Calculations on Rb₂SnBr₃I₃ (Fmm2) with PBEsol+D3(BJ) (remark: doubtful: it includes the strain energy of another functional's geometry) yield a formation energy of -1.39 eV atom⁻¹. Calculations on MnHgSeTe (P3m1) with DFT-PBEsol (remark: not the ground state) yield a formation energy of -0.07 eV atom⁻¹. With DFT-PBE, we obtain for ordered SnTe₀.₂₅Se₀.₇₅ (Pm3̄m) a formation energy of -0.37 eV atom⁻¹. With rev-vdW-DF2, we obtain for ordered GaTe₀.₅Se₀.₅ (P3̄m1) (remark: doubtful: it includes the strain energy of another functional's geometry) a formation energy of -0.42 eV atom⁻¹. Calculations on Bi₃SbS₂Te₄ (Cm) with BLYP (remark: doubtful: it includes the strain energy of another functional's geometry) yield a formation energy of -0.06 eV atom⁻¹. With DFT-PBE, we obtain for Ni3Al4 (C2/m) a formation energy of -0.39 eV atom⁻¹. Calculations on Fe3Co2 (Fmmm) with PET-OMat-S (machine-learned potential) yield a formation energy of 0.01 eV atom⁻¹. With PET-MAD-S 1.6 (machine-learned potential), we obtain for TaV₂B₆ (R3̄m) a formation energy of -0.76 eV atom⁻¹. With DFT (r2SCAN), we obtain for Y₂AlGaO₆ (R3) a formation energy of -3.28 eV atom⁻¹. With DFT (r2SCAN), we obtain for Cs₃KPt₂C₄ (P3m1) (remark: doubtful: it includes the strain energy of another functional's geometry) a formation energy of -0.20 eV atom⁻¹. With PBEsol+D3, we obtain for Hg2Al3InTe8 (C2) a formation energy of -0.32 eV atom⁻¹. With MACE-MPA-0 (machine-learned potential), we obtain for ScVAl2 (Pmmm) a formation energy of -0.25 eV atom⁻¹. With DFT-PBE, we obtain for GeSn₂N₄ (I4̄2d) (remark: doubtful: it includes the strain energy of another functional's geometry) a formation energy of 0.28 eV atom⁻¹. With DFT-PBE, we obtain for Pt8GeSi7 (Pm) (remark: doubtful: it includes the strain energy of another functional's geometry) a formation energy of -0.61 eV atom⁻¹. Calculations on Ni₂In₃ (P3̄m1) with DFT (r2SCAN) (remark: doubtful: it includes the strain energy of another functional's geometry) yield a formation energy of -0.23 eV atom⁻¹. Measurements on it find a formation enthalpy of -103.6 kJ/mol (298.15 K, experimental value quoted from Schmid). Calculations on ordered In₀.₄Al₀.₆As (Imm2) with DFT-PBEsol yield a formation energy of -0.33 eV atom⁻¹. Calculations on ordered PbS₀.₅Se₀.₅ (R3̄m) with PET-OMat-S (machine-learned potential) yield a formation energy of -0.56 eV atom⁻¹. Calculations on ordered Si₀.₇₅Ge₀.₂₅O₂ (C2/m) with DFT (r2SCAN) (remark: doubtful: it includes the strain energy of another functional's geometry) yield a formation energy of -2.63 eV atom⁻¹. With rSCAN, we obtain for YAlO₃ (R3̄c) (remark: doubtful: it includes the strain energy of another functional's geometry) a formation energy of -3.62 eV atom⁻¹. In the lab, YAlO3 (perovskite, Pnma) shows a formation enthalpy of -1813.4 kJ/mol, or -3.7589 eV/atom (298 K). With SevenNet-l3i5 (machine-learned potential), we obtain for LaLuO₂Cl₂ (Imma) a formation energy of -3.12 eV atom⁻¹. Calculations on ordered Zr₀.₅Ti₀.₅O₂ (I4̄m2) with SevenNet-l3i5+D3(BJ) (machine-learned potential) yield a formation energy of -3.17 eV atom⁻¹. Measurements on ZrTiO4 (Pbcn) find a formation enthalpy of -2024.1 kJ/mol, or -3.4964 eV/atom (298 K). Calculations on ordered W₀.₅Mo₀.₅Se₂ (C2/m) with PET-OMAD-S+D3(BJ) (machine-learned potential) yield a formation energy of -0.64 eV atom⁻¹. With PW91, we obtain for Nb4ZnAg2Al6Si3 (Pmm2) (remark: doubtful: it includes the strain energy of another functional's geometry) a formation energy of -0.27 eV atom⁻¹. With DFT (LDA), we obtain for W2Ta2S3Se5 (P3m1) (remark: doubtful: it includes the strain energy of another functional's geometry) a formation energy of -0.80 eV atom⁻¹. Calculations on TaNb2V2N5 (P3m1) with DFT (r2SCAN) (remark: doubtful: it includes the strain energy of another functional's geometry) yield a formation energy of -1.31 eV atom⁻¹. With DFT (r2SCAN), we obtain for Cr₃TaCN₃ (P3m1) a formation energy of -0.44 eV atom⁻¹. Calculations on a two-dimensional crystal of BiSbSe₂Te (R3m) (layer count 1) with r2SCAN+rVV10 yield a formation energy of -0.21 eV atom⁻¹. With DFT (LDA), we obtain for a two-dimensional crystal of Ge₂SbScSe₅ (P3m1) (layer count 1) (remark: doubtful: it includes the strain energy of another functional's geometry) a formation energy of -0.60 eV atom⁻¹. With DFT-PBE, we obtain for FeAl₂B₆ (R3̄m) a formation energy of -0.07 eV atom⁻¹. Calculations on Al₅GaP₂As₃Sb (Cm) with DFT-PBEsol yield a formation energy of -0.36 eV atom⁻¹. Calculations on Sc₂AlInGa₂N₆ (C2) with DFT (LDA) yield a formation energy of -1.09 eV atom⁻¹. With DFT-PBEsol, we obtain for Mo₃Ni (Pm3̄m) a formation energy of 0.10 eV atom⁻¹.